| compound | space group | case | theory | remark | result | experiment |
|---|---|---|---|---|---|---|
| Ti₄AuZnC₂ | #187 | tin substitutional on zinc, 1-in-4 replacement | DFT-LDA | doubtful: it includes the strain energy of another functional's geometry | substitution energy E_sub -1.50 eV | - |
| UBC | #63 | - | r2SCAN+SOC | doubtful: it includes the strain energy of another functional's geometry | ΔE_f -0.60 eV atom⁻¹ | - |
| (010) LaCO surface | #12 | d_slab = 4.0 Å | optB88-vdW | - | surface energy γ 0.98 J/m² | - |
| Ta3Mo | P21/m | - | r2SCAN meta-GGA | - | closest atom–atom distance 2.705 Å | - |
| Ca₂MgCu₄Ga₃ | #21 | lithium substitutional on copper (site 2 of 3), 1-in-12 replacement | DFT (PBEsol) | - | near-Fermi-level density of states (DOS, window half-width ≈ 0.4 eV) 0.473 states/eV per atom | - |
| LaYPo₂ | #123 | - | r2SCAN-L | doubtful: the cell and its end members may not have kept one structure | energy of mixing ΔE_mix (reference states: LaPo and YPo, both in space group Fm-3m) 26.21 meV atom⁻¹ | - |
| rhombohedral Y2Fe17 | R-3m | neutral Y vacancy, 38-atom cell, Y-rich | r2SCAN meta-GGA | - | formation enthalpy 4.96 eV | - |
| Hf3TiS4Se4 | P-3m1 | - | HSE06+D3(BJ) | - | calculated maximum gap around the Fermi energy 0.453 eV; calculated gap between the highest occupied and lowest unoccupied levels 0.453 eV | - |
| YbCu₂Si₂ | - | (100)-oriented film, approximately 8 Å thick, with Pt on the outermost Cu sites | r2SCAN meta-GGA | - | near-Fermi-level density of states (DOS, window half-width ≈ 0.2 eV) 0.539 states/eV per atom | - |
| Cs₂RuCl₂Br₄ | #139 | neutral chlorine on the bromine site, vs. pure elements, 36 atoms/cell | DFT (PBEsol) | - | formation enthalpy -0.26 eV | - |
| ScCuIn | #157 | neutral vacant copper site (next to 6 In and 3 Sc), 27 atoms per supercell | r2SCAN meta-GGA | - | mean outward NN displacement Δr around the defect -0.056 Å; greatest distance moved by any host atom 0.232 Å | - |
| HfTiSe2Te2 | Cm | - | DFT-LDA | doubtful: it includes the strain energy of another functional's geometry | ΔE_f -0.97 eV atom⁻¹ | - |
| GaSb | I-4m2 | - | r2SCAN meta-GGA | - | ΔE_f 0.07 eV atom⁻¹ | GaSb (F-43m): formation enthalpy = -41.9 kJ/mol |
| HfZr₃C₂S₂ | #156 | - | DFT (PBEsol) | - | near-Fermi-level density of states (DOS, window half-width ≈ 0.4 eV) 0.217 states/eV per atom | - |
| Sr₂RhGa₆ | #164 | - | DFT (PBEsol) | - | B_0 63 GPa | - |
| Zr4SnSe10 | - | neutral Se vacancy (site 1 of 5) in a sheet, 30-atom cell, from the pure elements | PET-OMAD-S (machine-learned potential) | - | formation enthalpy 2.42 eV | - |
| V₃Mo₅N₈ | #164 | boron substitutional on nitrogen (next to 3 Mo and 3 V), 1-in-16 replacement | r2SCAN meta-GGA | - | substitution energy E_sub 1.58 eV | - |
| BaYAgSSe₂ | #63 | neutral yttrium on the silver site, 36 atoms per supercell | Hartree-Fock | doubtful: the k-mesh, or the interpolation on it, may be too coarse | net spin magnetic moment per cell 2 μ_B; maximum site-projected spin moment 0.807 μ_B | - |
| Ba₃In₂Ge₂ | #71 | - | PET-OMat-S (machine-learned potential) | - | ΔE_f -0.50 eV atom⁻¹ | - |
| HgZnS2 | Pna21 | - | HISS | - | calculated band gap 2.16 eV | - |
| (010) CsRb₂LaF₆ surface | #12 | d_slab = 10.5 Å | vdW-DF3-opt1 | - | calculated band gap 4.88 eV | - |
| Mg2ZnO3 | - | (001) film, about 13 Å thick ({100} on the underlying cubic axes) | HLE17 | - | valence band maximum below the vacuum level 6.51 eV | - |
| WCr3 | - | (110) film, about 8 Å thick, with Fe for the outermost Cr | r2SCAN meta-GGA | doubtful | net magnetization 0.96 Bohr magnetons per atom | - |
| In5Ga2P5As2 | Imm2 | Si substituting for As (next to 4 In), 1 in 4 | PBEsol+D3(BJ) | doubtful: it includes the strain energy of another functional's geometry | substitution energy E_sub 1.36 eV | - |